First-principles data

Li2BiAsF12 (space group P-1), +0.8% biaxial strain in the (001) plane | B3LYP | theoretical band gap 5.00 eV
Al3NPAs (space group #44) | SCAN | theoretical band gap 0.80 eV
Na4RuIrO6 (space group C2), at 6 GPa | PBE0@PBE | theoretical band gap 1.68 eV
SnPtSe4, sheet, +1.2% biaxial strain in its plane | rev-vdW-DF2 | theoretical band gap 0.86 eV
strontium palladium tungsten oxide (Sr2PdWO6) (space group #225) | HSE06 | theoretical band gap 0.00 eV
magnesium zinc oxide (Mg2ZnO3) (space group #164), uniaxial strain ∥ [1-100]: +0.8% | HSE06@PBE | theoretical band gap 4.96 eV
cadmium tin zinc oxide (Cd2SnZnO4) (space group #25) | HSE06@PBE | theoretical band gap 1.40 eV
A15-type V3Ge | rev-vdW-DF2 | theoretical band gap 0.00 eV [measured: band gap = 0 eV (A15, a metal, no gap)]
rocksalt lithium chloride (space group #225), +3% (111) biaxial strain | HSE06 | theoretical band gap 7.38 eV [measured: unstrained LiCl (NaCl structure, Fm-3m): band gap = 9.3 eV]
R-phase bismuth ferrite | HSE06 | theoretical band gap 3.31 eV
barium tantalum titanium oxide (Ba3TaTi2O9) (space group #123), +1% (001) biaxial strain | r²SCAN | theoretical band gap 0.00 eV
ZnHg2STe2 (space group #156) | r²SCAN+D3(BJ) | theoretical band gap 0.00 eV
wurtzite AlN (space group P63mc), +1% uniaxial strain along [1-100], other dimensions held | r²SCAN | theoretical band gap 4.79 eV [measured: unstrained AlN (2H, P63mc): band gap = 6.2 eV (direct)]
cadmium nickel hydride (Cd2NiH4) (space group #65), at the lattice parameters of Mg2NiH4 | GGA-PBE | theoretical band gap 0.00 eV
defect chalcopyrite zinc thiogallate (space group #82) | r²SCAN | theoretical band gap 2.94 eV
aragonite-type lead carbonate, +1% (001) biaxial strain | HSE06@PBE | theoretical band gap 4.90 eV [measured: unstrained PbCO3 (Pnma): band gap = 4.4 eV]
cesium lead triiodide (CsPbI3) (space group #221), 2 GPa | GW (G0W0@PBE) | theoretical band gap 1.69 eV
zirconium(IV) nitride (Zr3N4) (space group #220) | HSE06@PBE | theoretical band gap 2.73 eV [measured: Zr3N4 (cubic (c-Zr3N4), I-43d): band gap = 1.6 eV]
tantalum titanium nickel silicide (TaTi2Ni2Si3) (space group #6) | LDA | theoretical band gap 0.00 eV
gold gallium sulfide (AuGaS2) (space group #12) | r²SCAN | theoretical band gap 0.00 eV
Mg4OsN4 (space group P-43m) | LAK | theoretical band gap 0.00 eV
Ge2As2Te5 (space group #156) | HSE06 | theoretical band gap 0.00 eV
ordered Cd0.5Zn0.5S0.5Se0.5 (space group #25), +1.5% (100) biaxial strain | GGA-PBEsol | theoretical band gap 0.74 eV [measured: Cd0.5Zn0.5S0.5Se0.5 (wurtzite, P63mc): band gap = 2.43 eV (film, 300 K, optical transmission)]
chromium(III) telluride (Cr2Te3) (space group #148) | GGA-PBEsol | theoretical band gap 0.00 eV